1. NaSnAs (space group P63mc, hexagonal): PET-OMAD-S (machine-learned potential) lowest q = 0 optical phonon frequency ν_opt (minus sign if imaginary) 32.35 cm-1
2. InBN2 (space group P-4m2, tetragonal): DFT-LDA hole effective mass mh* harmonically averaged over directions 0.340 m_0
3. VNbCN (space group P3m1): GGA-PBEsol C13 173.6 GPa, C33 653.2 GPa, C44 107.6 GPa, Drude ħω_p (rms average over x, y and z) 4.526 eV, in-plane Drude plasma frequency 4.501 eV, ħω_p,c 4.576 eV
4. WHfC2 (space group P-6m2, hexagonal): r²SCAN enthalpy of formation -0.2 eV per atom
5. rock-salt lead telluride: PBEsol0 theoretical VBM–CBM gap 1.5 eV; vs measured: band gap = 0.19 eV (rock salt, 4 K, earlier experiment)
6. NbSiAs (space group P4/nmm, tetragonal), (001) in-plane biaxial strain of +2%: GGA-PBEsol density of electronic states g(E) within roughly 0.2 eV on either side of the Fermi level 0.254 states/eV per atom, Drude ħω_p (rms average over x, y and z) 2.172 eV, in-plane Drude plasma frequency 2.110 eV, ħω_p,c 2.291 eV, ρ × λ (directional average) 45.52 10⁻¹⁶ Ω m², ρλ perpendicular to the c-axis 46.47 10⁻¹⁶ Ω m²
7. zinc telluride: HSEsol theoretical VBM–CBM gap 2.1 eV; vs measured: band gap = 2.26 eV
8. LiZn3 (space group P63/mmc, hexagonal): PET-OMAD-S (machine-learned potential) C44 45.38 GPa, highest zone-center phonon frequency of the computed cell 396.7 cm-1, VRH Poisson's ratio 0.273, vL (polycrystal) 4.248 km/s, transverse sound velocity vt of the polycrystalline aggregate 2.374 km/s, θD from elastic constants 330.4 K